1. Cs2Li3I5 (C2/m), (010) surface, 4.7 Å film: HSE theoretical smallest direct gap 5.073 eV
2. CsVCl6 (F-43m), (110) surface, 7.1 Å film: HSE theoretical smallest direct gap 2.216 eV
3. Sn3O4 (P21/c): BEEF-vdW theoretical smallest direct gap 2.287 eV
4. HgNaPS₄ (I4̄), (100) face, 15.9 Å thick layer: r²SCAN (remark: doubtful: the cells may differ in a second way, such as a distortion that only some of them made, so their differences needn't come from the stated change) theoretical smallest direct gap 2.677 eV
5. Na₃Sr₃Sb₂Bi, (101̄0) slab, slab thickness of about 14 Å, indexed in the ordered cell, Sr atoms nearest the surface replaced with Ba: r²SCAN theoretical smallest direct gap 0.817 eV
6. AgSbS2 (Pnma), (100) surface, 12.4 Å film: r²SCAN theoretical smallest direct gap 0.846 eV [expt.: bulk AgSbS2 (miargyrite, monoclinic, Cc): band gap 1.72 eV (powder, diffuse reflectance spectroscopy)]
7. ordered GeSe₀.₅Te₀.₅ (R3m), 2D slab, 1-layer-thick film: HSE theoretical smallest direct gap 1.658 eV
8. SnZnCs₂Te₄ (I4̄2m): r²SCAN theoretical smallest direct gap 1.617 eV